When ordered Cd0.5Zn0.5Se [R3m, No. 160] is calculated with GGA-PBE (remark: doubtful), the static permittivity is 11.9. We ran GGA-PBEsol on CaPbF4 [R-3m, No. 166] ((0001) in-plane biaxial strain of +2%, no out-of-plane cell relaxation) and found that its static permittivity is 19.3. We ran PBE+D3(BJ) on SbSBr [Pnma] (+1.5% biaxial strain in the (001) plane) and found that its static permittivity is 62.9. When GaAl2PAs2 [I-4m2] (+3% biaxial strain in the (001) plane, other dimensions held) is calculated with GGA-PBE (remark: doubtful), the static permittivity is 13.6. When cubic BaZrO3 [Pm-3m] is calculated with LDA, the static permittivity is 57.5. In experiments on BaZrO3 (Pm-3m), the static permittivity is 43 (perovskite, 298 K). When AgCl (silver chloride) [F-43m, No. 216] (ε_[110] = +3%, uniaxial) is calculated with GGA-PBE (remark: doubtful), the static permittivity is 7.6. In the lab, unstrained AgCl (Fm-3m) shows a static permittivity of 11.2 (298 K, at 1 MHz). We ran GGA-PBEsol on ordered Cd0.5Zn0.5Sc2O4 [F-43m, No. 216] and found that its static permittivity is 16.7. When anatase-type SnO2 [I41/amd] is calculated with GGA-PBEsol, the static permittivity is 9.6. Measurements on SnO2 (cassiterite, P42/mnm) find a static permittivity of 14 (natural mineral, dielectric-liquid separation method). When SnGe3O8 [Cmmm] (-4.5% uniaxial strain along [001]) is calculated with GGA-PBE, the static permittivity is 19.5. When γ-HAlO2 [Cmc21, No. 36] (+1.6% isotropic strain within the (010) plane) is calculated with PBE+D3(BJ), the static permittivity is 8.0. We ran r²SCAN on rock-salt GaN [Fm-3m] and found that its static permittivity is 52.2. Measurements on GaN (wurtzite, P63mc) find a static permittivity of 8.9 (298 K). When SnMgS2 [I4mm, No. 107] is calculated with PBE+D3(BJ), the static permittivity is 74.4. We ran PBE+D3 on wurtzite AlN [P63mc] and found that its static permittivity is 8.6. When it is measured, the static permittivity is 8.8 (298 K). When rocksalt calcium sulfide ((111) in-plane biaxial strain of +2.4%, no out-of-plane cell relaxation) is calculated with GGA-PBE, the static permittivity is 13.7. Experiment gives unstrained CaS (Fm-3m) a static permittivity of 9.3. We ran GGA-PBE on ordered Mg0.75Zn0.25O [P4/mmm, No. 123] (ε_[001] = -3.6%, uniaxial) and found that its static permittivity is 14.6. We ran GGA-PBE on rock-salt LiCl [Fm-3m] and found that its static permittivity is 14.9. In the lab, it shows a static permittivity of 11.95. We ran GGA-PBEsol on Cd3ZnS2Se2 [Cmm2] (remark: doubtful) and found that its static permittivity is 10.6. We ran LDA on ordered Mg0.5Zn0.5SnO3 [R3, No. 146] and found that its static permittivity is 11.9. We ran PBE+D3(BJ) on WS2 (tungsten disulfide) [P63/mmc, No. 194] (-1% isotropic strain within the (0001) plane) and found that its static permittivity is 11.6. We ran GGA-PBE on GeSi5C6 [P3m1, No. 156] (constrained to the SnSi5C6 lattice) and found that its static permittivity is 10.9. When ordered ScIn0.5Ga0.5O3 [P-3m1, No. 164] (+1% isotropic strain within the (0001) plane) is calculated with GGA-PBEsol, the static permittivity is 29.6. We ran GGA-PBEsol on YLuAl2O6 [P-3m1, No. 164] and found that its static permittivity is 15.7. When MgZn2O3 [Imm2] (+2.4% uniaxial strain along [001]) is calculated with GGA-PBEsol, the static permittivity is 8.2. We ran GGA-PBE on ordered In0.5Al0.5N [P3m1, No. 156] (ε_[0001] = +1%, uniaxial) (remark: doubtful) and found that its static permittivity is 11.6. When ordered W0.5Mo0.5Se2 [Pmma, No. 51] is calculated with PBE+D3(BJ) (remark: doubtful), the static permittivity is 14.0. When delafossite CuAlO2 [R-3m] is calculated with GGA-PBEsol, the static permittivity is 9.5. When it is measured, the static permittivity is 5.5 (single crystal, along c, polarized infrared reflectance). When ZnSe [P63mc] (on the lattice of ZnS) is calculated with GGA-PBEsol, the static permittivity is 8.7. As measured, unstrained ZnSe (F-43m) has a static permittivity of 9.1 (clamped). We ran GGA-PBE on wurtzite boron phosphide and found that its static permittivity is 9.2. Measurements on BP (phase not stated) find a static permittivity of 11 (zero frequency). We ran PBE+D3(BJ) on HfZrS4 [P-3m1] (at 1 GPa) and found that its static permittivity is 33.9. When HfO2 [P42/nmc] (-1% uniaxial strain along [001]) is calculated with GGA-PBEsol, the static permittivity is 54.2. Measurements on unstrained HfO2 (phase not stated) find a static permittivity of 25 (298 K). When MgZnO2 [P3m1] (+2% biaxial strain in the (0001) plane, other dimensions held) is calculated with GGA-PBE, the static permittivity is 8.6. We ran PBEsol+D3(BJ) on RbBr (rubidium bromide) [Pm-3m, No. 221] (-2% isotropic strain within the (001) plane) and found that its static permittivity is 6.2. In the lab, unstrained RbBr (Fm-3m) shows a static permittivity of 4.83 (300 K).